Simulation summary

tetragonal MoNW (I41md)
functional: GGA-PBEsol
formation energy per atom: -0.32 eV atom⁻¹

ScGaN2 (R-3m)
functional: GGA-PBEsol
formation energy per atom: -1.10 eV atom⁻¹

tetragonal CaGaN (P4/nmm)
functional: r²SCAN
formation energy per atom: -0.86 eV atom⁻¹

B19 MoIr (Pmma)
functional: PW91
formation energy per atom: -0.34 eV atom⁻¹

rhombohedral In2Li3 (R-3m)
functional: GGA-PBE
formation energy per atom: -0.32 eV atom⁻¹
observed: formation enthalpy = -130.5 kJ/mol (298 K, solution calorimetry in liquid tin)

rhombohedral As2BeK4 (R-3m)
functional: PET-OMat-S (machine-learned potential)
formation energy per atom: -0.42 eV atom⁻¹

WSiC2 (P-4m2)
functional: PET-OMAD-S (machine-learned potential)
formation energy per atom: 0.28 eV atom⁻¹

LaNi2B2C (I4/mmm)
functional: r²SCAN
formation energy per atom: -0.50 eV atom⁻¹